First-principles data

## PtS-type PtO
r2SCAN meta-GGA results
atomic volume: 12.9 Å³ per atom
experiment: volume 12.34 Å³/atom (diffraction)

## MoW2N3 (P-62c, No. 190), +2% (11-20) biaxial strain
DFT (PBEsol) results
atomic volume: 10.3 Å³ per atom

## In4SbAs3 (P-43m, No. 215)
DFT (PBE) results
atomic volume: 31.3 Å³ per atom

## Mg3Zn5O8 (Pm, No. 6)
vdW-DF2 results
atomic volume: 13.5 Å³ per atom